Simulation summary

Q: What does LDA give for a V_Al^0 center (site 1 of 3) in Zn2InAl3O8 (space group P1) (simulation box of 28 atoms)?
A: The total magnetic moment per cell is 3 Bohr magnetons and the maximum local spin moment is 0.314 Bohr magnetons.

Q: What does PBEsol give for CoNiSi4(001) surface (space group C2/m) (thickness t = 12.9 Å)?
A: The average nearest-neighbor distance is 2.281 Å, the extent of the slab's atomic coordinates along the surface normal is 11.86 Å and the shortest interatomic distance is 2.241 Å.

Q: What does PBEsol give for C49 TiSi2?
A: The volume is 14.0 Å³/atom.
Experimentally, TiSi2 (Fddd) has a volume of 14.14 Å³/atom (diffraction).

Task: estimate the LDA result for the (100) surface of orthorhombic ZnGeN2 (space group Pna21) (8.2 Å film) (remark: doubtful: it includes the strain energy of another functional's geometry).
Answer: E_surf 2.03 J m-2

Q: What does PBE give for PbSn2SSe2(10-10) surface (space group P-3m1) (thickness t = 3.6 Å)?
A: The ionization potential (IP) is 4.42 eV.

Task: estimate the PBEsol result for In substituting for Sn in a sheet of SnO (5.56% In) (remark: doubtful: the average over energy may be far from the value at the Fermi level itself, and can even change the other way).
Answer: density of electronic states g(E) within roughly 0.4 eV on either side of the Fermi level 0.088 states/eV per atom

Q: What does r2SCAN give for a N_i^0 center in cubic TiH2 (H-rich environment, 48 atoms per supercell) (remark: doubtful: it includes the strain energy of another functional's geometry)?
A: The defect formation energy is 0.32 eV.

Task: estimate the PBE result for Fe2CoNi (space group P4/mmm).
Answer: formation enthalpy 0.00 eV/atom

Task: estimate the PET-MAD-S 1.6 (machine-learned potential) result for the (110) surface of Ge (space group Ia-3) (7.3 Å film, hydrogen-capped).
Answer: E_surf with the bulk solid and H2 molecules as reference states 0.452 J m-2

Task: estimate the PET-OMAD-S+D3(BJ) (machine-learned potential) result for Ga3Al2As5 (space group Imm2).
Answer: volume 22.1 Å³/atom

Q: What does r2SCAN+D3(BJ)-ATM give for Ag substituting for Zn (site 1 of 2) in MgZnTe2 (space group R3m) (1 in 8) (remark: doubtful: the moment doesn't fit the electron count, so bands are partly filled on this k-mesh)?
A: The total magnetic moment per cell is 0.542 Bohr magnetons and the maximum local spin moment is 0.061 Bohr magnetons.

Task: estimate the PBE result for a Cd_Ga center in ScIn2GaO6 (space group R3) (sublattice concentration 1/4).
Answer: total magnetic moment per cell 1 Bohr magnetons and maximum local spin moment 0.106 Bohr magnetons